Simulation summary

compound, space group, system, expt., theory, remark, result
Ga2B2N3As, Pmm2, under 6 GPa, -, rev-vdW-DF2, doubtful, hole mass (harmonic mean over directions) 1.108 m_e
B1 PbS, -, -, "a = 5.93 Å (rock salt, 298 K), density 7.57 g/cm³ (galena, 295.55 K, natural galena)", r²SCAN, -, lattice constant a 5.975 Å; density 7.452 g/cm³; mean distance to the nearest neighbour 2.987 Å
CuVS2, P-3m1, -, -, AM05, not the ground state, density of states within about 0.2 eV of the Fermi level 0.686 states/eV per atom; mean Fermi velocity 2.175 10⁵ m/s; largest spin moment on one atom 0.000 μB
AlVO2Se2, Cmmm, on the lattice of AlTaO2Se2, -, GGA-PBEsol, -, calculated band gap 0.0 eV
Li2ZrTeO6, R3, -, "a = 5.172, c = 13.847 Å (powder XRD)", GGA-PBE, -, lattice constant a 5.223 Å; lattice constant c 14.02 Å; density 4.942 g/cm³; mean distance to the nearest neighbour 1.972 Å; shortest distance from Li to its first shell of neighbours 2.011 Å; longest distance from Li to its first shell of neighbours 2.015 Å
CsTlBr3, Pm-3m, +1.5% uniaxial strain along [110], -, PBE+D4, -, "density of states within about 0.2 eV of the Fermi level 0.233 states/eV per atom; energy relative to the unstrained cell 0.480 meV/atom; uniaxial stress, positive in tension 0.261 GPa"
HfSnSe4, P-3m1, under 6 GPa, -, PBE+D3(BJ), -, lattice constant a 3.674 Å; lattice constant c 11.35 Å; density 7.672 g/cm³; mean distance to the nearest neighbour 2.654 Å; shortest distance from Hf to its first shell of neighbours 2.645 Å; longest distance from Hf to its first shell of neighbours 2.645 Å
Au, Fm-3m, -, "C44 42 GPa (fcc), Poisson's ratio 0.42 (fcc), longitudinal speed of sound 3.37 km/s, transverse speed of sound 1.2 km/s (approximate), Debye temperature 170 K (fcc)", GGA-PBE, -, elastic constant C44 26.00 GPa; Poisson's ratio (Hill average) 0.438; longitudinal speed of sound in a polycrystal 3.006 km/s; transverse speed of sound in a polycrystal 1.000 km/s; elastic Debye temperature 129.3 K
PbCaRu2O6, I-42m, "-3% uniaxial strain along [100], other dimensions held", -, MACE-MPA-0 (machine-learned potential), -, "energy relative to the unstrained cell 7.056 meV/atom; uniaxial stress, positive in tension -6.249 GPa"
WMoS3Se, P3m1, ε_biax = -0.8% in the (0001) plane, -, PBE+D3(BJ), -, "energy relative to the unstrained cell 2.127 meV/atom; mean in-plane stress, positive in tension -2.257 GPa"
ScSn2BiO6, Imm2, -1.5% biaxial strain in the (001) plane, -, GGA-PBE, -, "hole mass (harmonic mean over directions) 0.894 m_e; energy relative to the unstrained cell 4.021 meV/atom; mean in-plane stress, positive in tension -2.651 GPa"
SrAl2ZrO6, R32, -, -, SCAN, doubtful: it includes the strain energy of another functional's geometry, energy of formation -3.4 eV per atom
SnCSi6, P-42m, -, -, LDA, -, volume 18 Å³ per atom
BaMnSb2, I4/mmm, ε_biax = -1.2% in the (100) plane, "unstrained BaMnSb2 (I4/mmm): a = 4.53, c = 24.34 Å (diffraction)", GGA-PBEsol, -, lattice constant c 23.71 Å; density 6.390 g/cm³; mean distance to the nearest neighbour 2.980 Å; shortest distance from Mn to its first shell of neighbours 2.671 Å; longest distance from Mn to its first shell of neighbours 2.683 Å; strain normal to the (100) plane 0.886 %
MgSiTa2O8, P2, -, -, MACE-MPA-0 (machine-learned potential), -, energy of formation -2.9 eV per atom
HfZr2NbO8, Pmm2, +1.5% [100] uniaxial strain, -, GGA-PBE, -, volume 11 Å³ per atom